We ran PET-OMat-S (machine-learned potential) on Zr2Si3C2Ge3 (space group R3m) and found that its average volume per atom is 18 Å3/atom.
We ran SevenNet-0 (machine-learned potential) on Sc<sub>3</sub>CoBC<sub>3</sub> (space group Cm) and found that its average volume per atom is 12 Å3/atom.
We ran MACE-MPA-0 (machine-learned potential) on FeIr<sub>3</sub>Sn<sub>4</sub> (space group R3) ((0001) in-plane biaxial strain of +1.6%) (remark: not the ground state) and found that its average volume per atom is 17 Å3/atom.
We ran DFT-PBE on Sc<sub>2</sub>AlN<sub>3</sub> (space group I4/mmm) ((110) in-plane biaxial strain of -1.2%) and found that its out-of-plane strain normal to (110) is 0.774 %.
When Mg<sub>2</sub>YPO<sub>6</sub> (space group Cc) (in the Mg<sub>2</sub>YVO<sub>6</sub> lattice) is calculated with DFT-PBE, the m<sub>e</sub>* is 0.44 mₑ.
We ran LDA (VWN) on Ir2NiCu (space group P-6m2) and found that its near-Fermi-level density of states (DOS, window half-width ≈ 0.2 eV) is 1.689 states/eV per atom, its average Fermi velocity is 2.115 10⁵ m/s and its largest atomic spin magnetic moment is 0.000 μ_B.
When LiRuPb<sub>2</sub> (space group Fm-3m) is calculated with PBE+SOC, the near-Fermi-level density of states (DOS, window half-width ≈ 0.2 eV) is 0.485 states/eV per atom and the average Fermi velocity is 4.620 10⁵ m/s.
When MgCdCu<sub>2</sub>O<sub>4</sub> (space group Pm) is calculated with PET-OMat-S (machine-learned potential), the lowest zone-center optical phonon frequency (negative if imaginary) is 58.09 cm-1.
We ran DFT-PBEsol on SnSiSe<sub>4</sub> (space group C2) ((001) in-plane biaxial strain of -0.5%) and found that its lattice parameter along the a axis is 5.757 Å, its lattice parameter b is 11.69 Å, its lattice parameter c is 10.88 Å, its D<sub>calc</sub> is 4.216 g cm⁻³, its avg. NN distance r<sub>NN</sub> is 2.353 Å and its shortest center-to-vertex distance in the Si coordination polyhedron is 2.264 Å.
We ran DFT-PBE on Bi3Ge (space group Cm) and found that its calculated E<sub>g</sub> is 0.0 eV.
When monoclinic ZrO<sub>2</sub> (space group P2<sub>1</sub>/c) is calculated with GW (G0W0@PBE), the calculated min. direct gap is 5.202 eV. Experiment gives it a smallest direct gap of 5.3 eV (monoclinic, electron energy loss spectroscopy).
We ran GW (G0W0@PBE) on zinc-blende InP and found that its calculated min. direct gap is 1.022 eV. Experiment gives it a band gap of 1.41 eV.
When AuCu<sub>3</sub>Sn<sub>4</sub> (space group C2) (+1% (001) biaxial strain, out-of-plane dimension fixed) is calculated with DFT (r2SCAN), the avg. NN distance r<sub>NN</sub> is 2.623 Å, the shortest center-to-vertex distance in the Au coordination polyhedron is 2.643 Å and the distance from gold to the furthest atom in its first coordination sphere is 2.835 Å.
We ran DFT (r2SCAN) on TaInS<sub>2</sub> (space group P6<sub>3</sub>/mmc) and found that its D<sub>calc</sub> is 7.100 g cm⁻³, its avg. NN distance r<sub>NN</sub> is 2.566 Å, its lattice parameter along the a axis is 3.315 Å, its lattice parameter c is 17.70 Å and its average distance from the In site to its 2 nearest neighbors is 2.869 Å.
When Sn<sub>3</sub>SiO<sub>8</sub> (space group Cmmm) (uniaxial strain ∥ [001]: +3%, transverse dimensions constant) is calculated with HSE06@PBE, the calculated E<sub>g</sub> is 2.3 eV.
We ran DFT-PBEsol on huntite-type YSc<sub>3</sub>B<sub>4</sub>O<sub>12</sub> and found that its calculated min. direct gap is 4.769 eV.